First-principles data

TaW2 (No. 69), -0.75% biaxial strain in the (001) plane by SevenNet-0 (machine-learned potential) => lowest optical phonon at the zone centre (negative if imaginary) 61.77 cm⁻¹
ZrTiO4 (R-3m) by r2SCAN => volume 10 Å³ per atom
Ni2Cu5 (No. 166) by MEAM (force field) => lowest optical phonon at the zone centre (negative if imaginary) 50.74 cm⁻¹
PbCdSe2 (No. 31) by GLLB-SC => hole mass (harmonic mean over directions) 0.218 m_e
α-AgGaO2 (R-3m) by HSE06 => calculated smallest direct gap 3.419 eV [lab value: AgGaO2 (β, cristobalite structure, Pna21): band gap 2.18 eV]
ScIn2GaO6 (R3), +2% biaxial strain in the (0001) plane by GW (G₀W₀@PBE) => calculated smallest direct gap 3.308 eV
Si7Ge (P-43m) by PET-OMat-S (machine-learned potential) => shear modulus (Hill average) 58.85 GPa, Young's modulus (Hill average) 143.1 GPa, elastic constant C11 143.1 GPa, elastic constant C12 54.12 GPa, elastic constant C44 70.95 GPa, Poisson's ratio (Hill average) 0.215
LaBi2FeO6 (No. 146) by PBE => largest spin moment on one atom 4.132 μB
Sc3GaC (No. 221) by PET-OMAD-S (machine-learned potential) => longitudinal speed of sound in a polycrystal 7.034 km/s, transverse speed of sound in a polycrystal 4.408 km/s, elastic Debye temperature 557.6 K
Re2SSe3, two-dimensional (2D) nanosheet by RPBE => calculated band gap 0.0 eV
ZrPtSi (Pnma), +1.5% biaxial strain in the (001) plane by PBE0+D3(BJ)-ATM => calculated band gap 0.0 eV
Al4P3As (No. 8) by GFN1-xTB (tight binding) => bulk modulus 70 GPa
Zn7S2Se5 (No. 160), +1.5% uniaxial strain along [0001] by SevenNet-l3i5 (machine-learned potential) => energy relative to the unstrained cell 1.374 meV/atom, uniaxial stress, positive in tension 1.310 GPa
rock-salt HfC (Fm-3m) by PBE+SOC => density of states within about 0.2 eV of the Fermi level 0.137 states/eV per atom, shear modulus (Hill average) 182.7 GPa, Young's modulus (Hill average) 435.2 GPa, elastic constant C11 501.3 GPa, elastic constant C12 101.9 GPa, elastic constant C44 172.1 GPa [lab value: shear modulus 193 GPa (300 K), Young's modulus 424 GPa (rock salt), C11 500 GPa (B1 NaCl, 298 K), C12 114 GPa (B1 NaCl, 298 K), C44 180 GPa (B1 NaCl, 298 K)]
ScTi6Ta (No. 187) by r²SCAN+rVV10 (remark: doubtful: it includes the strain energy of another functional's geometry) => formation energy 0.1 eV per atom
Mg2NiNb2O8 (C2/c) by r2SCAN => net magnetic moment 0.2 μB per atom
Ta3NbC4 (No. 12), +1% uniaxial strain along [001] by PW91 => density of states within about 0.2 eV of the Fermi level 0.341 states/eV per atom
manganese(II,III) oxide (No. 227), at 8 GPa by rev-vdW-DF2 => net magnetic moment 0.1 μB per atom [lab value: Mn3O4 (spinel) at ambient pressure: saturation moment per atom 0.264 μB (4 K)]
Hf2TiS6, two-dimensional (2D) nanosheet by PBEsol => electron affinity 5.6 eV
W7Mo (No. 115), +3% uniaxial strain along [110], other dimensions held by PBEsol => calculated band gap 0.0 eV
TiNb2TaO8 (No. 6) by SevenNet-0 (machine-learned potential) => bulk modulus 184 GPa
GeSi3C4 (No. 156) by HSE06@PBE => calculated band gap 2.9 eV
SrAl2TiO6 (P-3m1), on the lattice of SrAl2HfO6 by PBE (remark: doubtful) => hole mass (harmonic mean over directions) 1.229 m_e
SnGe2Si3N8 (No. 6), -1% uniaxial strain along [001] by HSE06@PBE => calculated band gap 3.8 eV
MgInAlO4 (No. 160), -1% uniaxial strain along [1-100] by r2SCAN (remark: doubtful) => hole mass (harmonic mean over directions) 2.615 m_e
Re3Ir (No. 139), -2% biaxial strain in the (001) plane by r2SCAN => lattice constant a 3.798 Å, lattice constant c 7.883 Å, density 21.94 g/cm³, mean distance to the nearest neighbour 2.685 Å, shortest distance from Ir to its first shell of neighbours 2.685 Å, longest distance from Ir to its first shell of neighbours 2.737 Å
M'-LuTaO4 (P2/c), +2% biaxial strain in the (001) plane by PBE => hole mass (harmonic mean over directions) 2.866 m_e
NiPS3 (C2/m), +1.5% biaxial strain in the (001) plane by rVV10 => lattice constant a 5.961 Å, lattice constant b 10.33 Å, lattice constant c 6.591 Å, density 3.190 g/cm³, mean distance to the nearest neighbour 2.157 Å, shortest distance from Ni to its first shell of neighbours 2.485 Å [lab value: NiPS3 (C2/m): a = 5.808, b = 10.095, c = 6.63 Å (powder X-ray diffraction, on the paper's own axes)]
gallium antimonide by PW91 => volume 30 Å³ per atom
Hf2CN (R-3m) by PBEsol => density of states within about 0.2 eV of the Fermi level 0.220 states/eV per atom, mean Fermi velocity 9.104 10⁵ m/s
aluminum tantalate (No. 8), on the lattice of VTaO4 by PBEsol (remark: doubtful) => hole mass (harmonic mean over directions) 1.265 m_e
indium (No. 194) by r2SCAN (remark: doubtful: it includes the strain energy of another functional's geometry) => energy relative to the I-43m structure -0.91 meV/atom